rhombohedral AlLaO3 (R-3c) (uniaxial strain ε = +2.25% along [11-20]) was studied in MACE-MPA-0 (machine-learned potential), where its volume per atom equals 11.3 Å³/atom. Measurements on unstrained AlLaO3 (R-3c) find a volume of 10.85 Å³/atom (diffraction).
Within LDA, stishovite (O2Si) (P4_2/mnm) is found to have a volume per atom of 7.6 Å³/atom. In the lab, it shows a volume of 7.75 Å³/atom (diffraction).
BiGe2Sb3Te8 (Cm) was studied in PBEsol, where its volume per atom equals 31.9 Å³/atom.
Within r²SCAN, InGaTe2 (I222) (at 3 GPa) is found to have a volume per atom of 28.1 Å³/atom.
Within GFN1-xTB (tight binding), Ga8GeO16Sn (P-1) (-2% (010) biaxial strain) is found to have a volume per atom of 11.4 Å³/atom.
AlGa3N4 (Cm) (+2% (001) biaxial strain) was studied in PET-OMat-S+D3(BJ) (machine-learned potential), where its volume per atom equals 11.5 Å³/atom.
Within SevenNet-0 (machine-learned potential), EuGe2Ir2 (I4/mmm) is found to have a volume per atom of 18.9 Å³/atom.
CdMgO4Sn2 (Pm) was studied in PBE+D3(BJ), where its volume per atom equals 16.5 Å³/atom.
TiNbC2 (P4/mmm) was studied in PBEsol, where its volume per atom equals 10.5 Å³/atom.
Within rigid-ion Morse (force field), O4SiZr (R-3m) (external pressure of 2 GPa) is found to have a volume per atom of 23.3 Å³/atom. Measurements on O4SiZr (I41/amd) at ambient pressure find a volume of 10.91 Å³/atom (diffraction).
AuCuNiSn (Pmm2) was studied in PBEsol, where its volume per atom equals 15.0 Å³/atom.
AlN2Sc (C2/m) (+0.8% (010) biaxial strain) was studied in PBE, where its volume per atom equals 10.3 Å³/atom.
LiO4W2 (Fd-3m) (external pressure of 9 GPa) was studied in PET-OMAD-S (machine-learned potential), where its volume per atom equals 9.7 Å³/atom.
S2Si (P6_222) was studied in SevenNet-l3i5 (machine-learned potential), where its volume per atom equals 27.6 Å³/atom. As measured, S2Si (I-42d) has a volume of 21.34 Å³/atom (diffraction).
F3Ga4N3 (C2) was studied in SevenNet-0 (machine-learned potential), where its volume per atom equals 11.1 Å³/atom.
Within EAM (force field), CuTa (Pm-3m) is found to have a volume per atom of 14.5 Å³/atom.
rock-salt GeSe (Fm-3m) was studied in r²SCAN, where its volume per atom equals 22.0 Å³/atom. Experimentally, GeSe (Pnma) has a volume of 22.57 Å³/atom (diffraction).
HfN2Zr (Cm) was studied in SevenNet-l3i5 (machine-learned potential), where its volume per atom equals 12.0 Å³/atom.
Ge5Sn3 (P3m1) was studied in PBE, where its volume per atom equals 28.4 Å³/atom.
Within PBE, MoNbAl4 (P2) (at 7.5 GPa) is found to have a volume per atom of 15.4 Å³/atom.
Within PBE, ZnGa2S4 (I-42m) is found to have a volume per atom of 21.6 Å³/atom.
Within rev-vdW-DF2, B3GaN4 (C2/m) is found to have a volume per atom of 10.0 Å³/atom.
AlCu (P4/mmm) was studied in r²SCAN, where its volume per atom equals 13.0 Å³/atom. Experimentally, AlCu (C2/m) has a volume of 14.03 Å³/atom (diffraction).
Within PBEsol, HfO4Zr (P-4m2) (uniaxial strain ε = +2% along [001]) is found to have a volume per atom of 11.2 Å³/atom.